Formula  Symmetry  System  experiment  Functional  Remark  Result
hexagonal Sc-Al compound Sc2Al  P63/mmc  -  -  revPBE+D3  -  cell volume per atom 20.1 Å³/atom
trigonal BiTeI (bismuth tellurium iodide)  P3m1  -  -  LDA  -  cell volume per atom 35.7 Å³/atom
cubic cobalt diselenide  -  -  a = 5.859 Å  rVV10  -  lattice parameter along the a axis 5.950 Å
zircon-type ytterbium vanadate  -  -  volume 12.87 Å³/atom (diffraction)  LDA  -  cell volume per atom 12.4 Å³/atom
InI  Cmcm  -  -  r²SCAN0  of the electrons alone, at long wavelengths  refraction index 2.69; birefringence 0.155
C14 ScOs2  -  -  -  r²SCANh  -  E_form -0.42 eV per atom
orthorhombic YFeO3  Pnma  on the r2SCAN+U structure  band gap 2.58 eV  PBE0  -  calculated E_g^dir 4.42 eV
cubic Sr2AlNbO6 (strontium aluminum niobate)  Fm-3m  -  -  r²SCAN0  -  E_form -3.33 eV per atom
wolframite nickel tungsten oxide  -  -  band gap 2.97 eV (wolframite)  BLYP  -  calculated band-gap energy 1.20 eV
rhombohedral Y-Fe compound YFe3  R-3m  -  saturation moment per atom 1.31 μB  BLYP  -  net spin moment 1.43 Bohr magnetons per atom
orthorhombic Na2ZnSn2S6 (sodium zinc tin sulfide)  Fdd2  -  band gap 2.71 eV (orthorhombic)  PBE0  -  calculated E_g^dir 3.57 eV
monoclinic Tl2Te3 (dithallium tritelluride)  Cc  at the r2SCAN+rVV10 geometry  Tl2Te3 (C2/c): band gap 0.7 eV (single crystal, conductivity and Hall effect)  HSE06  -  calculated E_g^dir 1.17 eV
tetragonal CeB4 (cerium tetraboride)  P4/mbm  -  -  r2SCAN  -  spin magnetic moment of Ce 0.00 μB
cubic perovskite barium iridium trioxide  -  -  -  r2SCAN  -  E_form -1.71 eV per atom
ulexite (NaCaB5O6(OH)6·5H2O)  -  -  volume 8.61 Å³/atom (diffraction)  r²SCAN+rVV10, at 300 K with vibrations  -  cell volume per atom 8.4 Å³/atom
PbFCl-type strontium chloride fluoride  -  -  C11 93.8 GPa (ultrasonic and Brillouin scattering), C12 29.6 GPa (ultrasonic and Brillouin scattering)  rev-vdW-DF2  -  isotropic modulus of rigidity 27.2 GPa; E_iso 69.7 GPa; polycrystalline Poisson's ratio ν 0.283; C11 92.0 GPa; C12 29.1 GPa; C13 40.8 GPa
mixed-valence perovskite CsAuBr3  -  -  a = 7.787 Å (tetragonal distorted perovskite, single crystal, 298 K, single-crystal X-ray diffraction)  HSE06  -  lattice parameter along the a axis 7.928 Å; c 11.742 Å
monoclinic boron trisulfide  P21/c  -  volume 20.04 Å³/atom (diffraction)  r²SCAN+D3  -  cell volume per atom 19.8 Å³/atom
monoclinic KCu3S2 (potassium copper sulfide)  C2/m  -  a = 14.773, b = 3.946, c = 8.182 Å (single crystal, X-ray diffraction, on the paper's own axes)  r2SCAN  -  lattice parameter along the a axis 14.512 Å; length of lattice vector b 3.868 Å; c 8.241 Å; interaxial angle β 113.11 deg
rhombohedral PdCrO2 (palladium chromium oxide)  R-3m  -  -  HSE06+D3, Reuss's bound, as under hydrostatic pressure  -  K_0 190 GPa
monoclinic dilithium carbonate  -  -  refractive index 1.43 (monoclinic, at 589 nm, lower of two listed values)  HSE06+D3  of the electrons alone, at long wavelengths  refraction index 1.52; birefringence 0.138
zinc-blende aluminium arsenide  -  -  shear modulus 42.4 GPa, Young's modulus 116 GPa, Poisson's ratio 0.27, C11 119.9 GPa (zincblende), C12 57.2 GPa (zinc blende, 300 K)  revPBE+D3  -  isotropic modulus of rigidity 40.6 GPa; E_iso 103 GPa; polycrystalline Poisson's ratio ν 0.274; C11 111 GPa; C12 58.4 GPa; C13 58.4 GPa
2H-SnS2  P-3m1  -  band gap 2.2 eV (2H, indirect)  LAK  -  calculated band-gap energy 2.01 eV
cubic Ni2SiO4 (dinickel orthosilicate)  Fd-3m  -  -  r²SCAN0  -  calculated band-gap energy 6.80 eV
B2 caesium auride  -  geometry: r2SCAN  optical gap 2.6 eV (CsCl type, 298 K)  HISS  -  calculated band-gap energy 1.11 eV
MnNi  P4/mmm  -  -  r²SCANh  -  net spin moment 2.50 Bohr magnetons per atom
triclinic K2Mn(SO4)2·2H2O  P-1  -  -  r²SCAN0  -  lattice parameter along the a axis 6.519 Å; length of lattice vector b 7.301 Å; c 10.644 Å; angle between the b and c axes 72.78 deg; interaxial angle β 74.07 deg; angle between the a and b axes 69.63 deg
R-phase bismuth iron oxide  -  -  volume 12.48 Å³/atom (diffraction)  optB88-vdW  -  cell volume per atom 12.5 Å³/atom
Mn5Si3-type pentatitanium trisilicide  -  -  volume 15.57 Å³/atom (diffraction)  PET-OMat (a learned potential that was trained on PBE), at its own relaxed structure and not DFT's  -  cell volume per atom 15.5 Å³/atom
cementite (Fe3C)  Pnma  -  a = 5.085, b = 6.737, c = 4.514 Å (40 K, diffraction, on the paper's own axes)  revPBE+D3  -  lattice parameter along the a axis 4.983 Å; length of lattice vector b 6.651 Å; c 4.421 Å
hexagonal Nb4AlC3 (niobium aluminum carbide)  P63/mmc  -  -  r2SCAN  -  K_0 226 GPa
monoclinic lanthanum dititanate  -  -  volume 12.65 Å³/atom (diffraction)  HSE06  -  cell volume per atom 12.7 Å³/atom